1. Al2PAs (P3m1, trigonal), +2.4% (0001) biaxial strain, out-of-plane dimension fixed: DFT (r2SCAN) strain energy 15.40 meV atom⁻¹, ⟨σ_∥⟩ (tension positive) 4.525 GPa
2. HfTiZn (P4/nmm, tetragonal): DFT (LDA) calculated electronic band gap 0.00 eV
3. Ti6PdIn (Pm-3, cubic): DFT (r2SCAN) polycrystalline longitudinal elastic wave velocity v_l 5.723 km s⁻¹, aggregate shear-wave velocity V_S 3.006 km s⁻¹, Debye temperature Θ_D from the average sound velocity 389.7 K
4. rhombohedral double perovskite Ba2BiTaO6: HSEsol+SOC calculated direct band gap 2.954 eV; vs measured: Ba2BiTaO6 (R-3): band gap = 3.2 eV (film, 40 nm, optical absorption)